Simulation summary

With MACE-MPA-0+D3(BJ) (machine-learned potential), we obtain for Cs2SeBr6 (Fm-3m) (+1.2% uniaxial strain along [111]) an energy relative to the unstrained cell of 0.305 meV/atom and a uniaxial stress, positive in tension of 0.229 GPa.
With PBE+U, we obtain for CoNiO3 (R-3) a largest spin moment on one atom of 1.670 μB.
Calculations on WMoP2I2 (Pmc21) (+2% uniaxial strain along [001]) with rev-vdW-DF2 yield a calculated band gap of 0.0 eV.
With GGA-PBEsol, we obtain for Ge3SiO8 (R-3) (-1.6% uniaxial strain along [1-100]) a mean electron effective mass of 0.21 electron masses.
With GGA-PBE, we obtain for polar orthorhombic zirconium oxide (+2.25% uniaxial strain along [001], other dimensions held) a calculated smallest direct gap of 3.900 eV. Experiment gives unstrained ZrO2 (monoclinic, P21/c) a smallest direct gap of 5.3 eV (electron energy loss spectroscopy).
With r²SCAN, we obtain for La3AlO6 (Cm) a hole mass (harmonic mean over directions) of 2.252 m_e.
Calculations on Zr2Au (I4/mmm) with GGA-PBEsol yield a mean Fermi velocity of 4.323 10⁵ m/s.
With HSE06@PBE, we obtain for In2Ga3Al3N8 (Pm) (Pm order with 43% unlike pairs) a calculated band gap of 2.2 eV.